* ZnCu6Ge in No. 187: PET-OMAD-S (machine-learned potential) atomic volume 12.0 A^3/atom
* ordered Mo0.375W0.625N in No. 12: PET-OMat-S (machine-learned potential) (remark: doubtful: the cells may differ in a second way, such as a distortion that only some of them made, so their differences needn't come from the stated change) atomic volume 10.1 A^3/atom
* AlB3N4 in No. 156: PBE atomic volume 7.1 A^3/atom
* chalcopyrite AlCuS2, -2% strain applied along the [001] axis: PET-OMat-S+D3(BJ) (machine-learned potential) atomic volume 18.0 A^3/atom; vs measured: unstrained AlCuS2 (I-42d): volume = 18.57 Å³/atom (diffraction)
* InAl4P5 in R3m: PBEsol atomic volume 21.4 A^3/atom
* Ga4NPAs2 in Amm2: GFN1-xTB (tight binding) atomic volume 20.7 A^3/atom
* In5P4As in R3m: PBE+D3 atomic volume 26.7 A^3/atom
* Ga2In2P3Sb in No. 38, -0.8% strain applied along the [100] axis: LDA atomic volume 24.4 A^3/atom